{"compound": "tetragonal SrPbHf2O6", "space_group": "No. 123", "method": "LAK", "calculated lowest direct bandgap [eV]": 3.876}
{"compound": "TaWTe4", "space_group": "P-6m2", "method": "rev-vdW-DF2", "cell length a [Å]": 3.604, "lattice parameter c [Å]": 13.96, "ρ_calc [g/cm³]": 9.250, "mean nearest-neighbour distance [Å]": 2.770}
{"compound": "SrLaGaO4", "space_group": "I4mm", "method": "RPBE", "atomic volume [A^3/atom]": 14}
{"compound": "Cs4ZrSnI12", "space_group": "R-3m", "method": "PET-MAD-S 1.6+D3(BJ) (machine-learned potential)", "formation energy [eV atom⁻¹]": -1.5}
{"compound": "monoclinic InAl5N6", "space_group": "No. 8", "method": "DFT (PBE)", "atomic volume [A^3/atom]": 11}
{"compound": "cubic perovskite lanthanum aluminate", "system": "+2.25% shear strain between [001] and [110]", "method": "WC", "calculated energy gap [eV]": 3.4, "observed": "unstrained LaAlO3 (perovskite, R-3c): band gap 5.6 eV"}
{"compound": "trigonal PbSi2", "space_group": "No. 156", "method": "RPBE", "atomic volume [A^3/atom]": 28}
{"compound": "cubic HfCo2", "space_group": "No. 227", "system": "on the lattice of TiCo2", "method": "DFT (PBE)", "mean density of states in a window of roughly ±0.2 eV centred on EF [states/eV per atom]": 1.146, "maximum local spin moment [Bohr magnetons]": 0.000}
{"compound": "YAlO3", "space_group": "C2/m", "method": "PBE0@PBE", "calculated energy gap [eV]": 6.6}
{"compound": "tetragonal PZT 50/50", "space_group": "No. 99", "method": "r²SCAN0", "calculated energy gap [eV]": 4.8}
{"compound": "monoclinic Sn2GeSb", "space_group": "No. 8", "method": "PET-MAD-S 1.6 (machine-learned potential)", "atomic volume [A^3/atom]": 26}
{"compound": "orthorhombic HZO", "space_group": "No. 59", "system": "+1.6% biaxial strain in the (001) plane", "method": "DFT-LDA", "cell length a [Å]": 3.601, "unit-cell parameter b [Å]": 3.601, "lattice parameter c [Å]": 10.13, "ρ_calc [g/cm³]": 8.438, "mean nearest-neighbour distance [Å]": 2.077, "shortest Hf nearest-neighbour distance [Å]": 2.072}
{"compound": "trigonal Mo4SSe7", "space_group": "No. 156", "system": "+0.8% biaxial strain in the (0001) plane", "method": "GFN1-xTB (tight binding)", "remark": "doubtful: it relaxed to a cell whose proportions differ from the given one's by over 8%", "atomic volume [A^3/atom]": 20}
{"compound": "GdYBr6", "system": "nanosheet", "method": "HSE06 hybrid DFT", "E_vac − E_CBM [eV]": 3.0}
{"compound": "monoclinic Mo3Ag", "space_group": "No. 10", "method": "PET-OMAD-S (machine-learned potential)", "remark": "without LO-TO splitting", "ω_max(Γ) [1/cm]": 243}
{"compound": "rhombohedral Cd7S6Se", "space_group": "No. 160", "system": "-1% biaxial strain in the (0001) plane", "method": "Stillinger-Weber (force field)", "strain energy [meV/atom]": 2.155, "mean in-plane stress σ∥ (positive = tensile) [GPa]": -1.386}
{"compound": "SbTaO4", "space_group": "Cmmm", "method": "PBE0", "calculated energy gap [eV]": 2.5, "observed": "SbTaO4 (phase not stated): band gap 3.7 eV (powder)"}
{"compound": "tetragonal TiNiSi2", "space_group": "No. 123", "method": "WC", "calculated energy gap [eV]": 0.0}
{"compound": "monoclinic Al4As3Sb", "space_group": "No. 8", "method": "DFT (PBEsol)", "remark": "doubtful", "static dielectric constant": 12}
{"compound": "Ta6CN2", "space_group": "C2/m", "method": "r2SCAN meta-GGA", "calculated energy gap [eV]": 0.0}
{"compound": "zinc-blende indium antimonide", "method": "PET-OMAD-S (machine-learned potential)", "atomic volume [A^3/atom]": 35, "observed": "volume 33.85 Å³/atom (diffraction)"}
{"compound": "4H-silicon carbide", "method": "DFT (PBEsol)", "E − E(R3m) [meV/atom]": -0.47}
{"compound": "ReTcO6", "space_group": "P4/mmm", "method": "optB88-vdW", "lowest zone-centre optic mode frequency (negative when imaginary) [1/cm]": -69.80}
{"compound": "cubic In4SbAs3", "space_group": "No. 215", "method": "PBEsol+D3(BJ)", "atomic volume [A^3/atom]": 29}